Simulation summary

Calculations on PdS₂ (P2₁/c, no. 14) with HSE yield a calculated bandgap of 1.5 eV. As measured, PdS2 (Pbca) has a band gap of 0.8 eV (powder, upper end of quoted experimental range 0.7-0.8 eV).

With r2SCAN+rVV10, we obtain for C₁₂H₁₄I₂N₂ (P2₁/c, no. 14) an average volume per atom of 11 Å³ per atom.

Calculations on ErCoGa₅ (P4/mmm, no. 123) with r²SCAN yield a volume-normalised absorption cross-section of a small spherical particle in water over 400–700 nm of 9.2 μm²/μm³ and a volume-normalised absorption cross-section of a small spherical particle in water over 700–1350 nm of 5.2 μm²/μm³.

Calculations on Zr2Pt3Zn (P4mm) with r²SCAN yield an Im ε_inter at ħω = 3 eV of 17 and an Im ε_inter at ħω = 5 eV of 14.

With r²SCAN, we obtain for Ti4ZnGaN2 (P-6m2) a dip position in the reflection spectrum of 580 nm and a R at the reflectance dip of 47 %.

Calculations on Cs₃Sb₂(NO₃)₃F₆ (C2/c, no. 15) with r²SCAN yield a C46 of 1.9 GPa.

With r2SCAN shifted to the HSE06 gap, we obtain for CaB₂O₄-I a n∞ of 1.63, an optical dielectric constant of 2.66, an index of refraction n for 589 nm light of 1.64, a birefringence Δn at long wavelengths of 0.104, a Δn(589 nm) of 0.108 and an Abbe's number of 71.

With r²SCAN, we obtain for TbHoZn₂As₂O₂ (P4mm, no. 99) a ΔHf of -2.1 eV per atom.

With r2SCAN+rVV10, we obtain for HfTaTe4 (P2/m) a bare Drude plasma energy of 3.57 eV, a minimum Drude plasma frequency over polarization directions of 1.02 eV, a lowest plasmon frequency of 17.82 eV, a solar absorptance of an opaque sample of 58 %, a fraction of daylight transmitted by a 10-nm-thick film of 62 % and a width of the hyperbolic region of 0.39 eV.

With r²SCAN, we obtain for CeCrOS₂ (C2/m, no. 12) a bare Drude plasma energy of 0.60 eV, a minimum Drude plasma frequency over polarization directions of 0.43 eV, a lowest plasmon frequency of 17.20 eV, a solar absorptance of an opaque sample of 73 %, a fraction of daylight transmitted by a 10-nm-thick film of 55 % and a width of the hyperbolic region of 0.00 eV.

With r²SCAN, we obtain for Co₂Ni₄Pt₃ (C2/m, no. 12) a Co–Co nearest-neighbor distance of 2.49 Å, a Ni–Ni nearest-neighbor distance of 2.51 Å, a NN Co–Pt separation of 2.54 Å and a NN Ni–Pt separation of 2.54 Å.

With r²SCAN, we obtain for Au₇GaAl₂ (C2/c, no. 15) a ΔHf of -0.2 eV per atom.

Calculations on Sc2Pd3In2 (R-3m) with r²SCAN yield a ⟨V_Bader⟩(Sc) of 11.2 Å^3, a ⟨V_Bader⟩(Pd) of 22.5 Å^3 and a ⟨V_Bader⟩(In) of 22.1 Å^3.

With r²SCAN, we obtain for Hf₄MnCuP₂ (Pm, no. 6) a saturation magnetic polarisation Js of 0.21 T and a Fermi-level spin polarization of 16 %.

With r²SCAN, we obtain for Sc₄SnAsTe₂ (P2/m, no. 10) an Im ε_inter at ħω = 3 eV of 11 and an Im ε_inter at ħω = 5 eV of 8.3.

Calculations on LiAgPtCl6 (P-31c) with r2SCAN shifted to the HSE06 gap yield a calculated onset energy in excess of the band gap Eg of 0.14 eV, a lowest photon energy with direct absorption coefficient α_dir ≥ 10 μm⁻¹ of 2.73 eV, an α_dir(589 nm) of 0.00 per μm and a maximum theoretical PV efficiency for a 0.5-micrometer-thick absorber (direct absorption only) of 9.5 %.

With r2SCAN+rVV10, we obtain for Cs₃HI₂ (P3̄m1, no. 164) an energy offset between the first and second valence bands of 1.13 eV.

With r²SCAN, we obtain for La₂Pd₃PtGe₄ (P4̄m2, no. 115) a ΔHf of -0.9 eV per atom.

With r²SCAN, we obtain for Mg₂AuZn (Fm3̄m, no. 225) a reflectance (λ = 450 nm) of 90 %, a reflectance (λ = 550 nm) of 90 %, a reflectance (λ = 633 nm) of 89 % and a reflectance (λ = 650 nm) of 89 %.

Calculations on Sr₄Ca₂Bi₅ (Ibam, no. 72) with r2SCAN+rVV10 yield a 6s orbital population per Bi atom (occupied states) of 1.8, a centroid of the occupied Bi 6s PDOS (EF = 0) of -10.02 eV, a 6p orbital population per Bi atom (occupied states) of 4.5 and a centroid of the occupied Bi 6p PDOS (EF = 0) of -1.41 eV.

Calculations on Ag₃MgF₇ (C2/m, no. 12) with r2SCAN shifted to the HSE06 gap yield a calculated onset energy in excess of the band gap Eg of 0.00 eV, a lowest photon energy with direct absorption coefficient α_dir ≥ 10 μm⁻¹ of 1.63 eV, an α_dir(589 nm) of 0.00 per μm and a maximum theoretical PV efficiency for a 0.5-micrometer-thick absorber (direct absorption only) of 26.5 %.

Calculations on NiPtCu₃ (Pnma, no. 62) with r²SCAN yield an average volume per atom of 12 Å³ per atom.

Calculations on MnCrSb2O8 (Cmmm) with r2SCAN+U yield a shear modulus of 95.9 GPa, an E of 248 GPa, a Poisson ratio of 0.29, a mass density of 6.00 g/cm³, a B of 190 GPa and a universal elastic anisotropy index of 1.9.

With r2SCAN+U, we obtain for Ag₂VF₆ (P2₁/c, no. 14) a ΔHf of -2.2 eV per atom.

Calculations on MnPd4Sn (C2/m) with r²SCAN yield a size of the spin moment per manganese atom with spin-orbit interaction included of 4.17 Bohr magnetons.

With r2SCAN shifted to the HSE06 gap, we obtain for K2MgSiO4 (Pca21) a n∞ of 1.58, an optical dielectric constant of 2.48, an index of refraction n for 589 nm light of 1.59, a birefringence Δn at long wavelengths of 0.000, a Δn(589 nm) of 0.000 and an Abbe's number of 64.

With r2SCAN+rVV10, we obtain for C₄H₈Cl₃NO (Cc, no. 9) an energy offset between the first and second valence bands of 0.00 eV.

Calculations on MoNi₉Sn₂ (P4/mmm, no. 123) with r²SCAN yield a Vzz at the Mo nucleus of 4.24 ×10²¹ V/m², a η of the EFG at Mo of 0.00, a Mo NQCC (absolute value) of 2.26 MHz, a highest NQR transition frequency for Mo of 0.677 MHz, a Vzz at the Sn nucleus of 1.29 ×10²¹ V/m² and a η of the EFG at Sn of 0.00.

Calculations on TlBr (Cmcm, no. 63) with r2SCAN+rVV10 yield an avg. Bader charge (Tl) of 0.66 e and an avg. Bader charge (Br) of -0.66 e.

With r2SCAN+rVV10, we obtain for Sn₂Se₂S (Cmc2₁, no. 36) an Im ε_inter at ħω = 0.5 eV of 25, an Im ε_inter at ħω = 0.75 eV of 23, an Im ε_inter at ħω = 1 eV of 17, an Im ε_inter at ħω = 1.25 eV of 9.6, an Im ε_inter at ħω = 1.5 eV of 6.4 and an Im ε_inter at ħω = 2 eV of 7.2.

Calculations on Pt₇InP₂ (I4/mmm, no. 139) with r²SCAN yield a N(EF) of 0.24 per eV per atom.

With r²SCAN, we obtain for Mg₆Ag₁₀Zn (P3̄1m, no. 162) a ρλ product along the least favorable axis of 11.7 ×10⁻¹⁶ Ω m².